{"compound": "orthorhombic YNiO3", "method": "r²SCAN", "largest local moment [Bohr magnetons]": 1.32, "energy change from FM to the most stable non-FM ordering [meV per magnetic atom]": 11, "experiment": "YNiO3 (monoclinic distorted perovskite, insulating state, P21/c): ordered moment 1.4 μB (powder, for Ni)"}
{"compound": "L12 Ni3In", "method": "r²SCAN", "largest local moment [Bohr magnetons]": 0.36, "saturation magnetization [T]": 0.21, "abs(P(EF)) [%]": 65, "energy change from FM to the most stable non-FM ordering [meV per magnetic atom]": 25}
{"compound": "V2SiO5", "space_group": "I4_1/amd", "method": "HSE06", "largest local moment [Bohr magnetons]": 1.49, "saturation magnetization [T]": 0.00, "energy change from FM to the most stable non-FM ordering [meV per magnetic atom]": -119}
{"compound": "Mn3Ge5", "space_group": "P-4n2", "method": "r²SCAN", "largest local moment [Bohr magnetons]": 2.94, "saturation magnetization [T]": 0.00, "abs(P(EF)) [%]": 3, "energy change from FM to the most stable non-FM ordering [meV per magnetic atom]": -122.9}
{"compound": "Mn2Rh", "space_group": "Cmcm", "method": "r²SCAN", "largest local moment [Bohr magnetons]": 3.78, "saturation magnetization [T]": 0.00, "abs(P(EF)) [%]": 0.00, "energy change from FM to the most stable non-FM ordering [meV per magnetic atom]": -288.3}
{"compound": "Fe5SiO8", "space_group": "P2_1/c", "method": "r²SCAN+U", "largest local moment [Bohr magnetons]": 3.88, "saturation magnetization [T]": 0.00, "energy change from FM to the most stable non-FM ordering [meV per magnetic atom]": -111}
{"compound": "Ba2NbVO6", "space_group": "I4/mmm", "method": "r²SCAN", "largest local moment [Bohr magnetons]": 1.42, "saturation magnetization [T]": 0.00, "abs(P(EF)) [%]": 0.00, "energy change from FM to the most stable non-FM ordering [meV per magnetic atom]": -26}
{"compound": "Mn3Al4Si2", "space_group": "C2", "method": "r²SCAN", "largest local moment [Bohr magnetons]": 2.67, "saturation magnetization [T]": 0.07, "abs(P(EF)) [%]": 32}